Computed values

| Crystal | Symmetry | Case | Method | Result | measured |
|---|---|---|---|---|---|
| Zr2Al3 | #65 | - | r2SCAN meta-GGA | enthalpy of formation -0.51 eV atom⁻¹ | Zr2Al3 (orthorhombic Zr2Al3 type (oF40), Fdd2): formation enthalpy = -298 kJ/mol, or -0.6177 eV/atom (298 K, solution calorimetry in liquid Al) |
| β-Zr2O(PO4)2 | - | (1 0 0) slab | r2SCAN meta-GGA | surface energy per unit area 0.61 J/m² | - |
| PbBi2Nb2O9 | Cmc21 | - | HSE06 hybrid DFT | calculated minimum direct band gap 4.08 eV; density ρ 7.97 g/cm3; energy above the convex hull of competing phases 5 meV per atom | - |
| VCr2Si6 | #21 | (1 3 1) slab | r2SCAN meta-GGA | surface energy per unit area 1.97 J/m² | - |
| BaLa2MgO5 | #140 | - | r2SCAN meta-GGA | bulk modulus 114 GPa | - |
| TaGa | #63 | (1 5 0) slab | r2SCAN meta-GGA | surface energy per unit area 2.12 J/m² | - |
| Sr5Nb5O17 | #71 | - | r2SCAN meta-GGA | density ρ 5.22 g/cm3; energy above the convex hull of competing phases -1 meV per atom; energy of cohesion 6.50 eV atom⁻¹; D(EF) 0.09 per eV per atom | - |
| La3Ga3Al2SnO14 | #150 | - | r2SCAN meta-GGA | bulk modulus 139 GPa | - |